HSE06 gives Sr<sub>3</sub>GeN<sub>3</sub> (R-3, rhombohedral) a calculated band gap of 0.79 eV.

r2SCAN predicts that Cu<sub>4</sub>NiBa (P-6m2, hexagonal) has a calculated band gap of 0.00 eV.

HSE06 gives Cs12Ag5BiAuTa5Te22Se2 (C2) a calculated band gap of 0.99 eV.

r2SCAN+rVV10 predicts that MnPo<sub>2</sub> (P-3m1, trigonal) has a calculated band gap of 0.00 eV.

r2SCAN predicts that Nb<sub>2</sub>Hf<sub>2</sub>Ge<sub>2</sub>C<sub>3</sub> (P-3m1, trigonal) has a calculated band gap of 0.00 eV.

HSE06 predicts that CuCa<sub>3</sub>Sr<sub>3</sub>Li<sub>8</sub>P<sub>3</sub>N<sub>12</sub> (P2<sub>1</sub>, monoclinic) has a calculated band gap of 3.30 eV.

HSE06 gives TlAlO2(OH)2 (Pc) a calculated band gap of 2.99 eV.

HSE06 predicts that ScP5O14 (Pnma) has a calculated band gap of 6.56 eV.

HSE06 gives MoBa<sub>3</sub>O<sub>6</sub> (P1, triclinic) a calculated band gap of 3.59 eV.

HSE06 gives GaLaCaSiN<sub>4</sub> (I-4, tetragonal) a calculated band gap of 4.14 eV.

B3LYP predicts that RhAl<sub>16</sub>Cu<sub>15</sub>Te<sub>16</sub>S<sub>16</sub> (P1, triclinic) (no spin) has a calculated band gap of 1.37 eV.

DD-r2SCANH gives NaCa4Mg2ScS8 (C2/m) a calculated band gap of 3.95 eV.

r2SCAN+rVV10 gives Mn<sub>3</sub>CdTe<sub>4</sub> (P-43m, cubic) a calculated band gap of 1.75 eV.

HSEsol predicts that β-mercury(II) sulfide (F-43m, cubic) has a calculated band gap of 0.30 eV. Experiment gives HgS (F-43m) an optical gap of 0.54 eV (film, absorption edge from transmission and reflection).

r2SCAN predicts that Sc<sub>2</sub>SbSe (Fd-3m, cubic) has a calculated band gap of 0.00 eV.

HSE06 predicts that strontium manganese trioxide (Pnma, orthorhombic) has a calculated band gap of 4.19 eV. In experiments on SrMnO3 (4H hexagonal perovskite, P63/mmc), the band gap is 2.5 eV (film, UV-Vis transmission).

HSE06 predicts that VNbO<sub>5</sub> (Pnma, orthorhombic) has a calculated band gap of 3.27 eV.

HSE06 gives CsKIn2F6 (Pmn21) a calculated band gap of 4.31 eV.

r2SCAN predicts that GdTiNbO6 (P21/c) has a calculated band gap of 3.74 eV.

r2SCAN gives In3AlO6 (R3) a calculated band gap of 2.44 eV.

HSE06 predicts that SnCaBa<sub>2</sub>Te<sub>4</sub> (Cm, monoclinic) has a calculated band gap of 1.43 eV.

HSE06 gives Ta<sub>3</sub>O<sub>6</sub>N (Cc, monoclinic) a calculated band gap of 3.06 eV.

r2SCAN predicts that Lu<sub>8</sub>Si<sub>4</sub>O<sub>19</sub> (P1, triclinic) has a calculated band gap of 1.82 eV.

HSE06 gives W<sub>7</sub>Ca<sub>8</sub>TeO<sub>32</sub> (P-4, tetragonal) a calculated band gap of 5.12 eV.

HSE06 gives BeZnS<sub>2</sub> (Pna2<sub>1</sub>, orthorhombic) a calculated band gap of 4.66 eV.

HSE06 gives TaS<sub>2</sub>Cl<sub>2</sub> (C2/m, monoclinic) a calculated band gap of 2.43 eV.

r2SCAN predicts that Sc<sub>3</sub>Y<sub>4</sub>S<sub>8</sub> (C2/m, monoclinic) has a calculated band gap of 0.00 eV.

HSE06 gives In4SnSe3S (Pa-3) a calculated band gap of 1.81 eV.

HSE06 gives ZrPb<sub>2</sub>O<sub>6</sub> (Pbcn, orthorhombic) a calculated band gap of 2.14 eV.

HSE06 predicts that ZnBa<sub>2</sub>PoO<sub>6</sub> (Fm-3m, cubic) has a calculated band gap of 0.73 eV.

HSE06 predicts that Li2SrGeTe4 (I-42m) has a calculated band gap of 0.74 eV.

HSE06 gives Cs2Ca2SbAs (Pmma) a calculated band gap of 2.14 eV.